DFT results

## Sr2HfTiO6(100) (I4/m), 5.6 Å thick layer
PBEsol results
ionization potential: 5.40 eV

## YNi4B (P6/mmm), scandium incorporated on the yttrium sublattice (18-fold site), 25% Sc substitution
PBEsol results
density of states within about 0.4 eV of the Fermi level: 0.553 states/eV per atom

## ScInN2, (010)-cut slab, film thickness ~8 Å, {110}-oriented with respect to the parent cubic axes
HSE06 results
ionization potential: 4.54 eV

## Cs3AuGe4 (Pmmn)
LDA results
volume: 33.3 Å³ per atom
experiment: volume 35.69 Å³/atom (diffraction)